{"compound": "LaYO3", "space_group": "#164", "method": "DFT-PBEsol", "V/N [Å^3/atom]": 14.6}
{"compound": "vacancy-ordered double perovskite Rb2SnCl6", "space_group": "#225", "method": "DFT-PBEsol", "V/N [Å^3/atom]": 28.3, "measured": "volume 28.94 Å³/atom (diffraction)"}
{"compound": "SnGeO4", "space_group": "#216", "method": "rigid-ion Morse (force field)", "V/N [Å^3/atom]": 24.7}
{"compound": "BeSO4", "space_group": "I-4", "method": "MACE-MPA-0 (machine-learned potential)", "V/N [Å^3/atom]": 12.4, "measured": "volume 11.59 Å³/atom (diffraction)"}
{"compound": "SiO2", "space_group": "#1", "method": "PET-MAD-S 1.6 (machine-learned potential)", "V/N [Å^3/atom]": 17.0, "measured": "volume 14.74 Å³/atom (diffraction)"}
{"compound": "CaCuOSe", "space_group": "#63", "method": "MACE-MPA-0 (machine-learned potential)", "remark": "doubtful: it relaxed to a cell whose proportions differ from the given one's by over 8%", "V/N [Å^3/atom]": 16.7}
{"compound": "Zn4Ta2O9", "space_group": "#165", "system": "+3% biaxial strain in the (10-10) plane", "method": "DFT (LDA)", "V/N [Å^3/atom]": 10.9}
{"compound": "Co3IrSi8", "space_group": "#12", "method": "DFT (r2SCAN)", "V/N [Å^3/atom]": 13.2}
{"compound": "Ba2TiTaO6", "space_group": "#123", "system": "-2% biaxial strain in the (001) plane", "method": "DFT-PBE", "V/N [Å^3/atom]": 13.3}
{"compound": "FeCo2Ga", "space_group": "#65", "system": "+3% biaxial strain in the (001) plane", "method": "SevenNet-0 (machine-learned potential)", "V/N [Å^3/atom]": 11.9, "measured": "unstrained FeCo2Ga (Fm-3m): volume 11.80 Å³/atom (diffraction)"}
{"compound": "CsBr", "space_group": "P63/mmc", "method": "DFT (r2SCAN)", "V/N [Å^3/atom]": 60.9}
{"compound": "GaAlSb2", "space_group": "#8", "system": "+1.6% uniaxial strain along [001]", "method": "DFT (LDA)", "V/N [Å^3/atom]": 28.5}
{"compound": "BaTaO3", "space_group": "#221", "system": "+1% biaxial strain in the (111) plane", "method": "DFT (r2SCAN)", "V/N [Å^3/atom]": 13.9}
{"compound": "RbMn2O3", "space_group": "R-3m", "method": "PBE+U", "V/N [Å^3/atom]": 18.3}
{"compound": "Ni3B", "space_group": "Pnma", "method": "DFT (r2SCAN)", "V/N [Å^3/atom]": 9.2, "measured": "volume 9.48 Å³/atom (293 K, diffraction)"}
{"compound": "RuCoNiSi6", "space_group": "#44", "system": "-1% biaxial strain in the (001) plane", "method": "PET-OMat-S (machine-learned potential)", "V/N [Å^3/atom]": 13.7}
{"compound": "Mg2Zn3O5", "space_group": "#8", "method": "MACE-MPA-0 (machine-learned potential)", "V/N [Å^3/atom]": 12.3}
{"compound": "gray As", "space_group": "R-3m", "method": "PET-OMat-S (machine-learned potential)", "V/N [Å^3/atom]": 22.6, "measured": "volume 21.30 Å³/atom (4 K, diffraction)"}
{"compound": "SnSi5C6", "space_group": "R3", "system": "-2.25% uniaxial strain along [1-100]", "method": "DFT-PBE", "V/N [Å^3/atom]": 11.2}
{"compound": "rock-salt InN", "method": "DFT-PBEsol", "V/N [Å^3/atom]": 12.5, "measured": "InN (P63mc): volume 15.39 Å³/atom (diffraction)"}
{"compound": "K3NbO8", "space_group": "#121", "system": "+1.2% biaxial strain in the (100) plane", "method": "DFT (r2SCAN)", "V/N [Å^3/atom]": 15.3}
{"compound": "B2 MgSc", "space_group": "Pm-3m", "system": "-0.8% uniaxial strain along [110]", "method": "DFT (r2SCAN)", "V/N [Å^3/atom]": 23.2}
{"compound": "V3Co2NiSi3", "space_group": "#156", "system": "+1.6% uniaxial strain along [1-100]", "method": "DFT-PBE", "V/N [Å^3/atom]": 13.7}
{"compound": "GaN", "system": "+1% uniaxial strain along [11-20]", "method": "GFN1-xTB (tight binding)", "V/N [Å^3/atom]": 13.0, "measured": "unstrained GaN (P63mc): volume 11.52 Å³/atom (diffraction)"}